rhombohedral Au1 Fe1 in R-3m, ferromagnetic | PBEsol | magnetic moment: 1.4 μB/atom
orthorhombic Ca1 O4 Ti2 in Cmcm, +1% (001) biaxial strain | PET-MAD-S 1.6 (machine-learned potential) | energy relative to the unstrained cell: 2.099 meV/atom | mean in-plane stress, positive in tension: 3.150 GPa
pyrite-type GeN2 in Pa-3, -2% [111] uniaxial strain | PBEsol | volume: 8 Å³/atom
tetragonal Cl2 F1 Sn1 in I4/mmm, at the lattice parameters of PbCl2F | B1WC | calculated band gap: 2.7 eV
MgHgZnSe3 in Imm2, on the lattice of MgHgZnS3 | LDA | calculated band gap: 1.1 eV
Mg2ScN in R-3m | LDA | bulk modulus: 68 GPa
monoclinic Cu3 Pt2 Rh2 in C2/m, at the lattice parameters of Co2Pt2Cu3 | HSE06 | calculated band gap: 0.0 eV
L21 Co2FeAl | PBEsol | formation energy: -0.3 eV/atom [expt.: Co2FeAl (alloy, Pm-3m): formation enthalpy -90 kJ/mol (298 K, high-temperature direct synthesis calorimetry)]
orthorhombic Ga1 In1 P1 Sb1 in P2221 | HSE06 | calculated smallest direct gap: 0.445 eV
K2CuAuCl6 in I4/mmm | HSE06 | volume: 28 Å³/atom
trigonal Mo2 Se6 V1 in P-31m | rVV10 | volume: 21 Å³/atom
ScPtPd2 in P4/mmm | PBEsol | volume: 15 Å³/atom
hexagonal Nb1 Si2 in P6/mmm | PET-OMat-S (machine-learned potential) | shear modulus (Hill average): 35.15 GPa | Young's modulus (Hill average): 97.36 GPa | energy relative to the P6422 structure: 477.9 meV/atom | Poisson's ratio (Hill average): 0.385 [expt.: Nb1 Si2 (P6222): shear modulus 153.2 GPa (single crystal, resonant ultrasound spectroscopy), Young's modulus 362.8 GPa, Poisson's ratio 0.18 (295 K, resonant ultrasound)]
C5H4F2OS2 in C2/c, +1% biaxial strain in the (100) plane | r2SCAN+D3(BJ) | energy relative to the unstrained cell: 0.217 meV/atom | mean in-plane stress, positive in tension: 0.262 GPa
CdZrO3 in Pnma | PBEsol | formation energy: -2.5 eV/atom
tetragonal Ba1 La1 Mn2 S5 in P4/mmm, +0.75% (001) biaxial strain | r2SCAN | density of states within about 0.2 eV of the Fermi level: 0.149 states/eV per atom | spin polarisation near the Fermi level: 88.46 % | largest spin moment on one atom: 3.957 μB